Calculations on rhombohedral lithium scandium tantalum sulfide Li₄Sc₃TaS₈ (R3̄m, no. 166) with r²SCAN yield a calculated energy gap including spin-orbit interaction of 0.00 eV. With r²SCAN, we obtain for monoclinic intermetallic Ru₂Rh₄Pt₃ (C2/m, no. 12) a calculated energy gap including spin-orbit interaction of 0.00 eV. With r²SCAN, we obtain for tetragonal intermetallic Hf₄ZnGa₁₀Al (P4mm, no. 99) a calculated energy gap including spin-orbit interaction of 0.00 eV. With HSE06, we obtain for hexagonal yttrium palladium bismuthide (P6₃mc, no. 186) a calculated energy gap including spin-orbit interaction of 0.00 eV. When YPdBi (F-43m) is measured, the band gap is 0.1 eV (4.6 K, scanning tunnelling spectroscopy). With HSE06, we obtain for Sc3Bi2Sb (Immm) a calculated energy gap including spin-orbit interaction of 0.00 eV. With HSE06, we obtain for Ba2BiZnO5 (Cmc21) a calculated energy gap including spin-orbit interaction of 0.00 eV. With r²SCAN, we obtain for triclinic intermetallic Au₂InGa₃ (P1̄, no. 2) a calculated energy gap including spin-orbit interaction of 0.00 eV. With r²SCAN, we obtain for tetragonal intermetallic La₂ZnSn (P4/mmm, no. 123) a calculated energy gap including spin-orbit interaction of 0.00 eV. With r²SCAN, we obtain for Hf2MoCo3 (P63/mmc) a calculated energy gap including spin-orbit interaction of 0.00 eV. With r²SCAN+rVV10, we obtain for monoclinic rubidium yttrium protactinium sulfide Rb₃Y₂PaS₆ (C2/m, no. 12) a calculated energy gap including spin-orbit interaction of 0.00 eV. Calculations on trigonal intermetallic Rh₂Au₃Zn₄ (P3̄m1, no. 164) with r²SCAN yield a calculated energy gap including spin-orbit interaction of 0.00 eV. With HSE06, we obtain for AuGeSb (C2) a calculated energy gap including spin-orbit interaction of 0.07 eV. Calculations on La2PtP2 (P63/mmc) with r²SCAN yield a calculated energy gap including spin-orbit interaction of 0.00 eV. With r²SCAN+rVV10, we obtain for In2SnS (I-42d) a calculated energy gap including spin-orbit interaction of 0.00 eV. With r²SCAN, we obtain for orthorhombic titanium tantalum silicide Ti₃Ta₃Si₄ (Amm2, no. 38) a calculated energy gap including spin-orbit interaction of 0.00 eV. Calculations on hexagonal intermetallic Hf₆MnGa₂ (P6̄2m, no. 189) with r²SCAN yield a calculated energy gap including spin-orbit interaction of 0.00 eV. With r²SCAN, we obtain for tetragonal palladium bismuth selenide Pd₆BiSe₂ (I4mm, no. 107) a calculated energy gap including spin-orbit interaction of 0.00 eV. Calculations on tetragonal intermetallic TiTaRhIr (I4̄m2, no. 119) with r²SCAN yield a calculated energy gap including spin-orbit interaction of 0.00 eV. With r²SCAN, we obtain for cubic platinum copper boride Pt₅Cu₅B₂ (F4̄3m, no. 216) a calculated energy gap including spin-orbit interaction of 0.00 eV. With r²SCAN, we obtain for orthorhombic hafnium zirconium silicide HfZrSi₂ (Amm2, no. 38) a calculated energy gap including spin-orbit interaction of 0.00 eV. Calculations on tetragonal yttrium iridium copper phosphide Y₂Ir₄CuP₃ (P4̄m2, no. 115) with r²SCAN yield a calculated energy gap including spin-orbit interaction of 0.00 eV. With r²SCAN, we obtain for tetragonal intermetallic YZnSn₂ (P4/mmm, no. 123) a calculated energy gap including spin-orbit interaction of 0.00 eV. Calculations on orthorhombic intermetallic VPd₃Pt₂ (Cmmm, no. 65) with r²SCAN yield a calculated energy gap including spin-orbit interaction of 0.00 eV. Calculations on tetragonal intermetallic Hf₂CoRh (P4/mmm, no. 123) with r²SCAN yield a calculated energy gap including spin-orbit interaction of 0.00 eV. Calculations on cubic intermetallic Sc₄PtAl (F4̄3m, no. 216) with r²SCAN yield a calculated energy gap including spin-orbit interaction of 0.00 eV. Calculations on Sr2Sb2Te (I4/mmm) with r²SCAN+rVV10 yield a calculated energy gap including spin-orbit interaction of 0.00 eV. Calculations on CaAuAs (P63/mmc) with r²SCAN yield a calculated energy gap including spin-orbit interaction of 0.00 eV. Calculations on YAu2Zn6 (P4/mmm) with r²SCAN yield a calculated energy gap including spin-orbit interaction of 0.00 eV. Calculations on rhombohedral intermetallic Zr₆IrZn (R3̄, no. 148) with r²SCAN yield a calculated energy gap including spin-orbit interaction of 0.00 eV. With r²SCAN, we obtain for orthorhombic intermetallic HfNi₆Ga₆ (Immm, no. 71) a calculated energy gap including spin-orbit interaction of 0.00 eV. Calculations on Yb2Fe12P7 (P-6) with r²SCAN yield a calculated energy gap including spin-orbit interaction of 0.00 eV.